First-principles data

Hf1 Mo1 N2 [P-6m2] | WC | volume: 11 Å3/atom
Al1 As4 Ga2 In1 [P-42m] | PET-OMAD-S (machine-learned potential) | volume: 24 Å3/atom
C2 Hf1 N1 Ti2 [P-3m1] | DFT-r2SCAN | average DOS within approximately ±0.2 eV of the Fermi level: 0.222 states/eV per atom
osbornite (titanium nitride), uniaxially strained by +2.4% along [001] | MACE-MPA-0 (machine-learned potential) | volume: 10 Å3/atom; vs measured: unstrained TiN (Fm-3m): volume 9.51 Å³/atom (diffraction)
Al1 As2 Ga1 [P3m1], uniaxially strained by +3.6% along [0001] | PET-OMAD-S (machine-learned potential) | volume: 23 Å3/atom
B1 lithium fluoride, at p = 10 GPa | DFT-PBEsol | volume: 7 Å3/atom; vs measured: LiF (Fm-3m) at ambient pressure: volume 8.17 Å³/atom (diffraction)
Ca4 O3 S1 [Pm-3m] | DFT-PBEsol | electron effective mass: 0.49 m0
3C-silicon carbide [F-43m], at p = 10 GPa | PBEsol on HSE06 bands + spin-orbit coupling | electron mobility averaged over all directions at 300 K: 2194 cm²/(V s) | 300 K hole mobility μp, avg. over crystal directions: 157.0 cm²/(V s); vs measured: SiC (3C, F-43m) at ambient pressure: electron mobility 1000 cm²/(V s) (low field), hole mobility 40 cm²/(V s) (298 K)
Mg1 O2 Zn1 [P-6m2], uniaxially strained by -2% along [1-100] | rigid-ion Morse (force field) | lowest optical phonon frequency at Γ (imaginary shown as negative): 216.5 1/cm
Al1 Ga1 P2 [P3m1] | DFT-PBEsol | transverse acoustic velocity vT in polycrystalline form: 3.836 km/s | Debye temperature from elastic wave velocities: 465.6 K
rock-salt SrS [Fm-3m] | PET-MAD-S 1.6+D3(BJ) (machine-learned potential) | directionally averaged lattice thermal conductivity κL at 300 K: 14.70 W/(m K) | Tr(κL)/3 at 300 K with zero isotopic mass variance: 14.82 W/(m K)
barium orthogermanate (Ba2GeO4) [I4/mmm], at the lattice parameters of Ba2SnO4 | MS2 | calculated energy gap: 2.3 eV